When the (010) monoclinic Li2VMoO4 surface (space group C2/m) (d_slab = 6.9 Å) is calculated with PBEsol, the net spin moment is 0.0 μB/atom. When a sheet of In2SeS (space group P3m1) (4 layers) is calculated with PBE+D3(BJ) (remark: doubtful), the CBM depth below vacuum is 4.7 eV. When the (010) surface of InGaPAs (space group Pm) (14.2 Å film) is calculated with PET-OMat-S (machine-learned potential), the surface energy γ is 0.5 J m⁻². We ran PBE on monoclinic FeMoSi2 (space group P2_1) (remark: doubtful: it includes the strain energy of another functional's geometry) and found that its formation energy from the elements is -0.3 eV per atom. When phosphorus incorporated on the carbon sublattice (site 3 of 3) in triclinic Hf2Ti4C3N3 (space group P1) (1-in-6 replacement) is calculated with r2SCAN, the energy of substitution is 1.5 eV. When a (10-10) thin film of Ti (slab thickness of about 10 Å) is calculated with RPBE, the mean density of states in a window of roughly ±0.2 eV centred on E_F is 1.680 states/eV per atom. We ran PBE+D3(BJ) on cadmium incorporated on the gallium sublattice (site 4 of 4) in trigonal ordered GaTe0.5Se0.5 (space group P3m1) (1-in-16 replacement) and found that its a-axis length is 3.944 Å, its cell parameter along the c axis is 16.08 Å, its ⟨d_NN⟩ (dopant site, 4-fold coordination) is 2.713 Å and its relative change in volume per atom is -0.386 %. We ran r2SCAN on monoclinic Al3Ga3As4Sb2 (space group Cm) and found that its cell volume per atom is 25 A^3/atom. When magnesium incorporated on the aluminum sublattice in orthorhombic ordered Ga0.5Al0.5N (space group Pmc2_1) (1-in-8 replacement) is calculated with PBE (remark: doubtful: the moment doesn't fit the electron count, so bands are partly filled on this k-mesh), the total magnetic moment per cell is 0.610 μ_B and the highest spin moment of any atom is 0.056 μ_B. When Al substituting for Sn (next to 4 S and 2 Se) in Sn2S3Se (space group Imm2) (1 in 8) is calculated with PBEsol, the a-axis length is 7.171 Å, the lattice parameter b is 7.483 Å, the cell parameter along the c axis is 10.42 Å, the ⟨d_NN⟩ (dopant site, 6-fold coordination) is 2.501 Å and the relative change in volume per atom is -2.814 %. We ran PBE on the (010) orthorhombic ordered Sc0.5In0.5N surface (space group Cmmm) (d_slab = 11.5 Å) and found that its mean nearest-neighbour distance is 2.235 Å, its slab thickness between the outermost nuclei is 9.289 Å and its minimum interatomic distance is 2.118 Å. We ran LDA on trigonal SnGe2 (space group P3m1) and found that its mean density of states in a window of roughly ±0.4 eV centred on E_F is 0.081 states/eV per atom. We ran WC on an atomically thin sheet of MnPtSe2S2 (remark: doubtful: it includes the strain energy of another functional's geometry) and found that its enthalpy of mixing from the two-dimensional end members MnPtS4 and MnPtSe4 of the same structure type is 1.180 meV atom⁻¹. We ran PBEsol on cubic MnCo3 (space group Pm-3m) (remark: doubtful) and found that its net spin moment is 0.3 μB/atom. As measured, Co0.75Mn0.25 (alloy, Fm-3m) has a saturation moment per atom of 0.5 μB (magnetisation). We ran HSE06 on trigonal ZrSnS2Se2 (space group P3m1) and found that its calculated largest gap near E_F is 1.290 eV and its calculated gap between the highest occupied and lowest unoccupied levels is 1.290 eV. We ran LDA on the neutral sulfur vacancy (next to 3 Ta) in hexagonal TaWS4 (space group P-6m2) (24 atoms per supercell, pure elements as reference) (remark: doubtful: it includes the strain energy of another functional's geometry) and found that its formation energy is 3.3 eV. When the (110) beta-Mn2V2O7 surface (space group C2/m) (d_slab = 5.1 Å) is calculated with r2SCAN, the valence band maximum below the vacuum level is 6.5 eV. As measured, Mn2V2O7 (phase not stated) has an ionisation energy of 5.5 eV (n-type film, UPS). When the (110) cubic Cr3Te surface (space group Fm-3m) (d_slab = 8.3 Å) is calculated with LDA, the mean nearest-neighbour distance is 2.264 Å, the slab thickness between the outermost nuclei is 7.991 Å and the minimum interatomic distance is 2.094 Å. We ran r2SCAN on the (100) surface of Sc3RuC4 (space group Immm) (8.2 Å film) and found that its electron work function is 3.6 eV. We ran LDA on a neutral Ta vacancy in ScTaB4 (space group Pmmm) (24-atom cell, from the pure elements) (remark: doubtful: it includes the strain energy of another functional's geometry) and found that its formation energy is 5.6 eV. When tetragonal YCuAs2 (space group P4/nmm) is calculated with PBE (remark: doubtful), the mean density of states in a window of roughly ±0.4 eV centred on E_F is 0.239 states/eV per atom. When the (11-20) rhombohedral ordered Mg0.25Cd0.75S0.25Se0.75 surface (space group R3m) (d_slab = 4.2 Å) is calculated with PBEsol, the valence band maximum below the vacuum level is 6.0 eV. When the (100) tetragonal CsScF4 surface (space group I-4m2) (d_slab = 12.2 Å) is calculated with PBE (remark: doubtful: it includes the strain energy of another functional's geometry), the surface energy γ is -0.1 J m⁻². When the neutral hafnium vacancy in trigonal Ti2HfCN2 (space group P3m1) (24 atoms per supercell, pure elements as reference) is calculated with LDA (remark: doubtful: it includes the strain energy of another functional's geometry), the formation energy is 6.2 eV.